ordered Ta0.5Nb0.5As0.5P0.5(010) slab [#44], 6.8 Å film / PBEsol (remark: doubtful: it includes the strain energy of another functional's geometry) / surface formation energy 2.68 J/m2
CaPd2Si2(100) slab [#139], 4.2 Å film / PBEsol / surface formation energy 1.32 J/m2
HfTi2Si3C6(010) slab [#8], 9.7 Å film / PBE / EA 3.63 eV
Mo2Co(101) slab [#140], 5.5 Å film / PBEsol / mean nearest-neighbour (NN) spacing 2.414 angstrom / vertical distance between the film's topmost and bottommost nuclei 3.927 angstrom / minimum nearest-neighbour distance 2.337 angstrom
ZnCd2Hg3S3Te3 [#8], neutral Ar in an interstitial position (Ar_i), 36-atom cell, from the pure elements / PET-OMat-S (machine-learned potential) / formation energy E_f 1.72 eV
In5GaTe4Se2, two-dimensional structure / PBEsol / ionization potential 5.50 eV
MoP4 [#15] / PBEsol / atomic volume 15.9 Å^3/atom
Ag3Cu4Al3 [P3m1], Pt substituting for Cu (site 3 of 4), 6.25% Pt / r2SCAN / lattice parameter a 2.805 angstrom / unit-cell parameter c 21.29 angstrom / doped-site bond distance d_avg, averaged over the 12 nearest neighbours 2.751 angstrom / atomic volume change ΔΩ/Ω0 0.623 %
Mg3NiO4 [#221] / LDA (remark: not the ground state; doubtful: it includes the strain energy of another functional's geometry) / enthalpy of mixing ΔH_mix from the Fm-3m end members MgO and NiO -24.34 meV/atom
ordered Ga3Al6P1.5As6.5Si [#157], close pair / PBE (remark: doubtful) / total spin magnetic moment of the cell 0.403 μB / maximum local spin moment 0.042 μB
NiCu2(001) slab [#139], 15.8 Å film / PBEsol / E_vac − EF 4.76 eV
Ga2AsBr [#31] / GW (G0W0 from PBEsol) / calculated E_gap 1.24 eV
ordered Al0.5In0.25Ga0.25Te0.25Se0.75 [#8], two-dimensional structure, 1 layer / PBE+D3(BJ) (remark: doubtful) / ionization potential 5.76 eV
Cd2ZnS2Se(100) slab [#119], 8.1 Å film / PBE+D3 / ionization potential 5.68 eV
hexagonal close-packed Lu(0001) slab, 21.9 Å film / PBE / mean nearest-neighbour (NN) spacing 3.389 angstrom / vertical distance between the film's topmost and bottommost nuclei 19.12 angstrom / minimum nearest-neighbour distance 3.374 angstrom
Sn2GeSeTe2 [#156], In-for-Sn substitution (InSn) (6-fold site), 12.5% In / PBE / lattice parameter a 4.306 angstrom / unit-cell parameter c 11.10 angstrom / doped-site bond distance d_avg, averaged over the 6 nearest neighbours 3.210 angstrom / atomic volume change ΔΩ/Ω0 -0.601 %
MnCoP(010) slab [#62], 6.8 Å film / MACE-MPA-0 (machine-learned potential) / surface formation energy 1.90 J/m2
InGaS2 [R3m] / PBEsol+D3 / electron effective mass 0.15 m0
Zr2CS MAX phase [P63/mmc], P substituting for C, 1 in 8 / r2SCAN / DOS within ~0.4 eV of EF 0.250 states/eV per atom
MgTaNbO6(100) slab [#113], 7.1 Å film / HSE06@PBE / EA 4.28 eV
2H-WSe2 / HSE06@PBE / calculated maximum bandgap in the neighbourhood of the Fermi energy 1.428 eV / calculated HOMO-LUMO energy gap ΔEHL 1.428 eV; vs experiment: band gap = 1.2 eV (2H)
L11 NiCu(11-20) slab, 6.3 Å film / PBE / DOS within ~0.2 eV of EF 1.103 states/eV per atom / DOS spin polarization near EF -55.59 % / maximum local spin moment 0.557 μB
SrAl2Si2(10-11) slab [#164], 9.7 Å film / r2SCAN / E_vac − EF 3.50 eV
Bi2InSbTe6, two-dimensional structure / PBEsol (remark: doubtful) / ionization potential 5.29 eV
Ni2O3(0001) slab [#167], 6.6 Å film / HSE06 / net spin moment 0.40 μ_B/atom
HfGeO4 [#65] / PBEsol (remark: doubtful: it includes the strain energy of another functional's geometry) / heat of formation -2.64 eV per atom
ordered PbS0.5Te0.5 [#166] / r2SCAN / lattice parameter a 4.423 angstrom / unit-cell parameter c 21.62 angstrom
anatase IrO2(001) slab, 12.1 Å film / PBEsol / DOS within ~0.2 eV of EF 0.742 states/eV per atom
ordered Sc0.5Al0.5N [#59] / PET-OMAD-S (machine-learned potential) / heat of formation -1.66 eV per atom
BaCa3F4Cl4 [I4mm] / PBE / heat of formation -3.17 eV per atom
Al5GaSb6 [Cm], (010) surface, 13.2 Å film / vdW-DF2 / ionization potential 4.80 eV
ordered PdSi0.75Ge0.25 [#146] / PW91 (remark: doubtful: the average over energy may be far from the value at the Fermi level itself, and can even change the other way) / DOS within ~0.4 eV of EF 0.364 states/eV per atom